Task: estimate the vdW-DF2 result for Li4BaN2 (space group I41/amd).
Answer: theoretical bandgap energy 0.8 eV

Q: What does r2SCAN+rVV10 give for Bi2Ge2STe4 (space group R3m)?
A: The theoretical bandgap energy is 0.7 eV.

Task: estimate the SOGGA11-X result for Pb5GeSe6 (space group C2/m).
Answer: theoretical bandgap energy 2.2 eV

Task: estimate the PBEsol result for K2CrO2 (space group P-3m1).
Answer: theoretical bandgap energy 0.0 eV

Task: estimate the HSE06 result for C6InLu3N12 (space group R3).
Answer: theoretical bandgap energy 4.6 eV

Task: estimate the HSE06 result for Y4C2SSe (space group P-6m2) (remark: doubtful).
Answer: theoretical bandgap energy 0.6 eV

Q: What does HISS give for CMo3 (space group Immm)?
A: The theoretical bandgap energy is 0.0 eV.

Task: estimate the HSE06 result for Al3Ir2Rh (space group Cmmm) ((001)-plane biaxial strain: +1%).
Answer: theoretical bandgap energy 0.0 eV

Q: What does vdW-DF2 give for YSc2InN4 (space group P4mm) (+2.25% biaxial strain in the (001) plane)?
A: The theoretical bandgap energy is 0.5 eV.

Task: estimate the HSE06 result for F6FePb (space group R-3) (at the lattice parameters of FeSnF6) (remark: doubtful).
Answer: theoretical bandgap energy 0.5 eV

Q: What does HSE06 give for CuTi4 (space group I4/mmm)?
A: The theoretical bandgap energy is 0.0 eV.

Task: estimate the B1WC result for O16Sc7Sr4Y (space group Pm) (at 2 GPa).
Answer: theoretical bandgap energy 4.9 eV

Task: estimate the r2SCAN+rVV10 result for SnHf2SiO8 (space group Immm).
Answer: theoretical bandgap energy 2.8 eV

Q: What does PBE0 give for KRbSb2Zn2 (space group P-3m1)?
A: The theoretical bandgap energy is 1.9 eV.

Q: What does HSE06 give for Au2TiZn (space group P4/mmm) (at the lattice parameters of ScAu2Zn)?
A: The theoretical bandgap energy is 0.0 eV.

Task: estimate the LDA result for Ga2SSe2 (space group Imm2).
Answer: theoretical bandgap energy 1.1 eV

Task: estimate the HSEsol result for CaTe (space group P63/mmc).
Answer: theoretical bandgap energy 2.7 eV
Experiment gives CaTe (Fm-3m) an optical gap of 4.1 eV.

Q: What does N12 give for In3Se2 (space group C2/m)?
A: The theoretical bandgap energy is 0.0 eV.

Task: estimate the PBEsol result for BaGeInSi2 (space group Imm2).
Answer: theoretical bandgap energy 0.0 eV

Task: estimate the CAM-B3LYP result for Mg2S3Te2Zn3 (space group R3m) (under uniaxial strain of +1% in the [1-100] direction) (remark: doubtful: the k-mesh, or the interpolation on it, may be too coarse).
Answer: theoretical bandgap energy 4.9 eV

Task: estimate the DD-RSH-CAM result for distrontium germanide (space group Fm-3m).
Answer: theoretical bandgap energy 0.8 eV

Task: estimate the r2SCAN+D3(BJ) result for F6NO2Pt (space group Cmmm) (at 2 GPa).
Answer: theoretical bandgap energy 0.0 eV

Q: What does DD-RSH-CAM give for BeS2Zn (space group R3m) ((0001)-plane biaxial strain: +0.8%)?
A: The theoretical bandgap energy is 4.5 eV.

Task: estimate the r2SCAN+rVV10 result for CaO8Tc2 (space group P-3m1).
Answer: theoretical bandgap energy 3.5 eV